NaAgSe (P4/nmm) by SevenNet-0 (machine-learned potential) -> atomic volume 22.5 Å^3/atom
TcNi (P4/mmm), (1+1) SL by GGA-PBEsol -> DOS within ~0.4 eV of EF 1.201 states/eV per atom
PbBr2 (P4_2/mnm) by GGA-PBE -> atomic volume 39.7 Å^3/atom [measured: PbBr2 (Pnma): volume 30.34 Å³/atom (diffraction)]
Sn2SiGeC4 (P3m1), (3+3) SL by GGA-PBE -> atomic volume 13.8 Å^3/atom
MgZnCd2O4 (P-4m2), (2+2) SL by WC -> enthalpy of formation -1.58 eV per atom
A-Gd2O3 by B3LYP+D3(BJ)-ATM -> maximum local spin moment 6.840 μB
HfZrS4 (P-3m1), (1+1) SL by PBE0@PBE (remark: doubtful: the step to a band edge, which was taken from another method's bands, may not hold here) -> calculated band-gap energy 2.31 eV
MnCrNi2As2 (Pm), (2+2) SL by GGA-PBEsol -> net magnetization 0.77 μ_B/atom
wurtzite GaAs (P63mc) by MACE-MPA-0+D3(BJ) (machine-learned potential) -> elastic constant C44 28.22 GPa
Ru2Cu (P-3m1) by PET-OMat-S (machine-learned potential) -> atomic volume 13.4 Å^3/atom
MoSe2, two-dimensional crystal by r2SCAN+rVV10 (remark: doubtful: it includes the strain energy of another functional's geometry) -> enthalpy of formation -0.68 eV per atom
HfTaNbC3 (P3m1) by GGA-PBE (remark: doubtful: it includes the strain energy of another functional's geometry) -> enthalpy of formation -0.79 eV per atom
PdAuSn8 (C222) by GGA-PBEsol -> enthalpy of formation -0.21 eV per atom
Zr2SiGeO8 (I-4) by GGA-PBEsol -> calculated band-gap energy 4.08 eV
AlGaN2 (P3m1), 2 + 2 superlattice by DFT-LDA -> calculated band-gap energy 2.79 eV
MoNiCuIr (Pmmm) by r²SCAN (remark: doubtful: it includes the strain energy of another functional's geometry) -> enthalpy of formation 0.11 eV per atom
SrSe2 (I4/mmm) by GGA-PBEsol -> electron effective mass m* 0.37 m₀
calcite-type AlBO3 by GGA-PBEsol -> enthalpy of formation -2.83 eV per atom
Al2Ga2P3As (Amm2), (1+1) SL by mBJ -> directional harmonic mean hole mass ⟨1/mh*⟩⁻¹ 0.318 m₀
NbWSeSTe2 (P3m1), (1+1) SL by PBE+D3(BJ) -> atomic volume 21.9 Å^3/atom
SnPbSSe (P3m1), (1+1) SL by GGA-PBEsol -> enthalpy of formation -0.43 eV per atom
ZnCdSeTe (P3m1), 2 + 2 superlattice by PET-OMat-S (machine-learned potential) -> atomic volume 29.8 Å^3/atom
BiSbSe2Te, sheet, two layers, parallel, Se over Te by DFT-LDA -> electron affinity (EA) 4.91 eV
PdRh (Pmmm), (3+3) SL by GGA-PBE -> DOS within ~0.4 eV of EF 1.642 states/eV per atom, orientationally averaged unscreened plasma frequency 5.661 eV, orientationally averaged ρλ figure of merit 5.723 10⁻¹⁶ Ω m²